According to PBEsol, As2Ba2OZn2 [I4/mmm] has a bulk modulus of 40 GPa.
According to RPA@r2SCAN, IrPtW2 [Pmm2] has a formation energy of -0.29 eV/atom.
According to r2SCAN, C2GaGeHf4 [P-6m2] has a cell volume per atom of 16.0 Å³/atom.
According to PBEsol+D3, γ-BrH4N (uniaxially strained by +1.5% along [100], zero transverse strain) has a computed E_gap of 4.69 eV.
At the PBEsol level, BeCd3S4 [I-42m] shows a cell volume per atom of 21.5 Å³/atom.
According to HSE06+D3(BJ), Nb3S8Ta [C2/m] has a computed E_gap of 0.00 eV.
According to HSE06, GeSiTi2Y2 [Imma] has a mean density of states in a window of roughly ±0.4 eV centred on E_F of 0.694 states/eV per atom, a shear modulus (VRH average) of 53.67 GPa, an aggregate Young's modulus Y (VRH) of 135.7 GPa, a highest Γ-point phonon frequency of the simulation cell of 303.9 cm^-1, a ΔH_mix relative to YTiGe (P4/nmm) and YTiSi (P4/nmm) of 0.385 meV per atom and a Poisson's ratio (Voigt–Reuss–Hill average) of 0.264.
According to r2SCAN, CaMg3 [Fm-3m] has a computed E_gap of 0.00 eV.
According to PBEsol, InSbSn [P6_3mc] has a cell volume per atom of 28.9 Å³/atom.
According to HISS, CuFSeSr [P4/nmm] (ε_[110] = +1%, uniaxial) has a computed lowest direct bandgap of 2.937 eV, an energy difference ΔE with respect to the unstrained lattice of 0.369 meV per atom and a tension-positive uniaxial stress of 0.641 GPa. As measured, CuFSeSr (P4/nmm) has a band gap of 2.8 eV (film, UV-vis-NIR optical transmission).
At the HSE06 level, GaInPd2 [P4/mmm] shows a computed E_gap of 0.00 eV.
According to AM05, CdHg2S3 [Cmc2_1] has a formation energy of -0.49 eV/atom.